Calculated properties

Task: estimate the DFT-PBE result for TiPtSi2 (P21/m) (+2.25% biaxial strain in the (001) plane, other dimensions held).
Answer: calculated band gap 0.00 eV

Task: estimate the PET-OMAD-S (machine-learned potential) result for MgZnO2 (P3m1) (+3.6% biaxial strain in the (0001) plane, other dimensions held).
Answer: strain-induced change in total energy 27.37 meV/atom and ⟨σ∥⟩ (tension positive) 9.478 GPa

Q: What does DFT-PBEsol give for zinc blende CuCl (zinc-blende starting geometry)?
A: The energy difference ΔE with respect to the wurtzite phase is -0.71 meV/atom.

Q: What does SCAN give for LiInSe2 (I4/mcm)?
A: The mh* (harmonic average over directions) is 0.608 mₑ.

Q: What does DFT-PBE give for rhombohedral LaGaBi2O6 (lanthanum gallium bismuth oxide) (No. 146) (remark: doubtful)?
A: The electron effective mass is 0.85 mₑ.

Q: What does DFT-PBE give for cubic SrTiO3 (No. 221)?
A: The V/N is 12.2 Å3/atom.
When it is measured, the volume is 11.91 Å³/atom (diffraction).

Q: What does DFT-PBEsol give for Fe3Si (Fm-3m)?
A: The density of states N(E) averaged over approximately EF ± 0.2 eV is 0.822 states/eV per atom, the mean Fermi speed is 2.268 10⁵ m/s, the spin polarization ratio near the Fermi energy is 2.38 % and the largest atomic spin magnetic moment is 2.468 μ_B.
Experimentally, it has an ordered moment of 1.35 μB (DO3 ordered, for Fe, polarized neutron diffraction).

Q: What does DFT-PBEsol give for Zr3Si3N8 (P-6)?
A: The V/N is 13.5 Å3/atom.

Q: What does DFT (r2SCAN) give for cubic HgGaAl4Se8 (mercury gallium aluminum selenide) (No. 216)?
A: The density of states N(E) averaged over approximately EF ± 0.4 eV is 0.135 states/eV per atom.

Task: estimate the DFT-PBE result for monoclinic Na2CO3 (No. 12) ((001) biaxial strain, ε = -2.4%).
Answer: min. optical phonon freq. at Γ (imag. as negative) -82.44 cm-1, mean electronic dielectric constant ε∞ 2.333 and long-wavelength refractive index n∞ averaged over polarisation directions 1.527
Experiment gives unstrained Na2CO3 (C2/m) a refractive index of 1.535 (powder).

Q: What does PET-MAD-S 1.6 (machine-learned potential) give for orthorhombic Hf4CN3 (No. 65)?
A: The formation energy from the elements is -1.77 eV per atom.

Task: estimate the DFT-PBEsol result for an ultrathin sheet of VSnSe3S.
Answer: magnetic moment 0.09 μB per atom

Task: estimate the DFT-PBE result for La2PbHfO6 (R-3) (at 2 GPa).
Answer: (V − V0)/V0 -2.212 %

Q: What does DFT-PBE give for monoclinic ordered Hf0.25Ti0.75O2 (No. 8) ((001) biaxial strain, ε = +1.2%)?
A: The mh* (harmonic average over directions) is 1.384 mₑ.

Q: What does DFT-PBE give for half-Heusler TiPtSn (F-43m) (+3% biaxial strain in the (001) plane)?
A: The V/N is 20.7 Å3/atom.
Experiment gives unstrained TiPtSn (F-43m) a volume of 19.48 Å³/atom (diffraction).

Q: What does HSE06@PBE give for cubic Mg2ZrSnO6 (magnesium zirconium tin oxide) (No. 225)?
A: The calculated Eg^dir is 2.407 eV.

Q: What does PBE+D4 give for Cu2NI (C2)?
A: The V/N is 20.0 Å3/atom.

Q: What does DFT-PBEsol give for rhombohedral Hf3Ge3N8 (No. 146)?
A: The electron effective mass is 0.32 mₑ.

Task: estimate the DFT (LDA) result for tetragonal NaTaSO2 (No. 123).
Answer: min. optical phonon freq. at Γ (imag. as negative) -149.8 cm-1

Task: estimate the DFT (LDA) result for KVSO6 (P212121) (+1.8% shear strain between [100] and [010]).
Answer: electron effective mass 1.84 mₑ

Task: estimate the DFT (LDA) result for tetragonal TiVO4 (titanium vanadium oxide) (No. 119) ((001) biaxial strain, ε = +0.75%).
Answer: a-axis length 3.749 Å, c-axis length 9.116 Å, calculated density 4.220 g/cc, mean distance to the closest neighbouring atom 1.901 Å, distance from titanium to the closest atom in its first coordination shell 1.912 Å and longest Ti bond length in the first coordination shell 1.983 Å

Q: What does DFT-PBEsol give for HfCrN2 (P3m1) (remark: not the ground state)?
A: The calculated density is 8.792 g/cc, the mean distance to the closest neighbouring atom is 1.977 Å, the a-axis length is 3.334 Å, the c-axis length is 5.073 Å and the mean distance d_avg of the 4 nearest atoms from the Cr site is 1.948 Å.

Q: What does DFT-PBEsol give for monoclinic ordered Hf0.25Zr0.5Ti0.25Si (No. 6) ((100) biaxial strain, ε = +1.6%)?
A: The a-axis length is 5.153 Å, the b is 3.795 Å, the c-axis length is 6.920 Å, the calculated density is 6.396 g/cc, the mean distance to the closest neighbouring atom is 2.571 Å and the distance from zirconium to the closest atom in its first coordination shell is 2.685 Å.

Q: What does Stillinger-Weber (force field) give for trigonal ordered Cd0.25Zn0.75S0.875Se0.125 (No. 156)?
A: The bulk modulus B is 82 GPa.

Task: estimate the PBE+U result for triclinic Li6CoB4O10 (No. 2).
Answer: largest atomic spin magnetic moment 2.740 μ_B

Q: What does DFT-PBE give for rhombohedral CuAlCr2S6 (copper aluminum chromium sulfide) (No. 146)?
A: The calculated band gap is 0.00 eV.

Q: What does DFT-PBE give for tetragonal BeZnSe2 (beryllium zinc selenide) (No. 122)?
A: The calculated density is 4.761 g/cc, the mean distance to the closest neighbouring atom is 2.312 Å, the a-axis length is 5.481 Å, the c-axis length is 10.79 Å and the mean distance d_avg of the 2 nearest atoms from the Se site is 2.258 Å.

Task: estimate the DFT-PBEsol result for rhombohedral ordered LiTa0.5Nb0.5O3 (No. 146) ([0001] axis strained uniaxially by +1.2%).
Answer: V/N 10.5 Å3/atom

Task: estimate the DFT-PBEsol result for tetragonal CrN (chromium nitride) (No. 139) (at 10 GPa).
Answer: (V − V0)/V0 -3.398 %

Task: estimate the GFN1-xTB (tight binding) result for orthorhombic NbWMo2Se8 (niobium tungsten molybdenum selenide) (No. 25).
Answer: min. optical phonon freq. at Γ (imag. as negative) 15.77 cm-1

Q: What does DFT-PBE give for hexagonal La2Sc2Si3 (lanthanum scandium silicide) (No. 187) (at 1.5 GPa)?
A: The V/N is 28.3 Å3/atom.

Q: What does HSE06@PBE give for In2Al3SbAs4 (Cm)?
A: The calculated band gap is 0.89 eV.